{"formula": "tetragonal FeCuAl", "sg": "P4/nmm", "case": "compare: mixture", "xc": "LDA against the same mixture relaxed again", "LDA decomposition energy (compound minus competing-phase mixture) [meV atom⁻¹]": 5}
{"formula": "rhombohedral CdAlSbTe", "sg": "R3m", "case": "start: r²SCAN", "xc": "G₀W₀@r²SCAN", "minimum over k of E_c(k) − E_v(k) in r2SCAN-based G0W0 [eV]": 2.26, "ΔE_g (direct minus fundamental, G0W0 from r²SCAN) [eV]": 0.00}
{"formula": "monoclinic Mg2Cd2TeSe3", "sg": "C2", "case": "P at the Se position", "xc": "the study of a defect (r²SCAN+rVV10, along one configuration coordinate)", "full width at half maximum of the defect emission at room temperature [eV]": 0.35, "HR factor of the defect": 14.9}
{"formula": "hexagonal Nb5N6", "sg": "P63/mcm", "case": "dilute solid solution of tungsten", "xc": "r²SCAN", "enthalpy of solution of W [eV]": 0.11, "enthalpy of dissolution per W atom at saturation [eV]": 0.38, "lattice volume change per dissolved tungsten atom [Å³]": -1.5}
{"formula": "tetragonal NaGaTe2", "sg": "I4/mcm", "case": "neutral Ga vacancy, Ga-rich", "xc": "r²SCAN+rVV10", "formation energy [eV]": 2.91}
{"formula": "tetragonal Ca2TiO4", "sg": "I4/mmm", "xc": "an optimally tuned hybrid", "calculated energy band gap [eV]": 3.98}
{"formula": "cubic Co3O4 (tricobalt tetraoxide)", "sg": "Fd-3m", "experiment": "ordered moment = 3.02 μB (normal spinel, for Co)", "xc": "r²SCAN+rVV10", "maximum local moment m_max [μ_B]": 2.33, "μ_0M [T]": 0.00, "energy advantage of parallel spin alignment over the best alternative arrangement [meV per magnetic atom]": -21.9}
{"formula": "ZrPd6Au", "sg": "P4/mmm", "xc": "r²SCAN", "K_0 [GPa]": 179}
{"formula": "orthorhombic CsCuHfSe3", "sg": "Cmcm", "xc": "r²SCAN+rVV10", "ρ_calc [g/cc]": 6.50, "signed distance to the hull of all other phases (positive above) [meV atom⁻¹]": -27, "cohesion energy [eV atom⁻¹]": 4.60}
{"formula": "cubic Ta24W7Pt", "sg": "Fm-3m", "xc": "r²SCAN", "shear elastic modulus [GPa]": 65, "Young's modulus of elasticity [GPa]": 178}
{"formula": "TiNbSbO6", "sg": "P1", "xc": "r²SCAN", "magnetic moment [μB per atom]": 0.00}
{"formula": "6H-Ba3SrTa2O9", "experiment": "volume = 16.35 Å³/atom (diffraction)", "xc": "HSE", "average volume per atom [A^3/atom]": 16.5}